GaInSbAs (Pmm2) was studied in TPSS, where its cell volume per atom equals 29 Å^3/atom. AuRh7 (Fm-3m) was studied in GGA-PBEsol, where its cell volume per atom equals 14 Å^3/atom. Within r²SCAN, MgPb4SeTe4 (I4/mmm) is found to have a cell volume per atom of 33 Å^3/atom. GaHf2Ni4Zn (P-3m1) (+1.6% uniaxial strain along [1-100]) was studied in GGA-PBEsol, where its cell volume per atom equals 14 Å^3/atom. KGa6 (Pm-3m) was studied in DFT-LDA, where its cell volume per atom equals 30 Å^3/atom. AgAuCu4 (C2/m) (-1% uniaxial strain along [010]) was studied in PET-MAD-S 1.6 (machine-learned potential), where its cell volume per atom equals 14 Å^3/atom. AlCuNiRh (Pmmm) was studied in GGA-PBEsol, where its cell volume per atom equals 12 Å^3/atom. WPd7 (Fm-3m) was studied in PET-OMat-S (machine-learned potential), where its cell volume per atom equals 15 Å^3/atom. Within GGA-PBEsol, MnSe (Cmcm) (remark: not the ground state; doubtful: it relaxed to a cell whose proportions differ from the given one's by over 8%) is found to have a cell volume per atom of 17 Å^3/atom. As measured, MnSe (P63mc) has a volume of 24.70 Å³/atom (diffraction). MgTe (R3m) was studied in DFT-LDA, where its cell volume per atom equals 33 Å^3/atom. Experiment gives MgTe (P63mc) a volume of 33.00 Å³/atom (diffraction). Within rev-vdW-DF2, InSSbSe2 (P3m1) (+0.5% uniaxial strain along [11-20]) is found to have a cell volume per atom of 26 Å^3/atom. TiOsFeAl (F-43m) (+2.4% biaxial strain in the (001) plane) was studied in GGA-PBEsol, where its cell volume per atom equals 13 Å^3/atom. AlAu2SnY (P4/nmm) was studied in MS-B86bl, where its cell volume per atom equals 21 Å^3/atom. Within r2SCAN+D3(BJ), C2H6Br5SeTa (Cmc21) is found to have a cell volume per atom of 20 Å^3/atom. BiVZn (I4/mmm) was studied in r2SCAN-L, where its cell volume per atom equals 19 Å^3/atom. MoNbSe4 (P-3m1) was studied in GFN1-xTB (tight binding) (remark: doubtful: it relaxed to a cell whose proportions differ from the given one's by over 8%), where its cell volume per atom equals 19 Å^3/atom.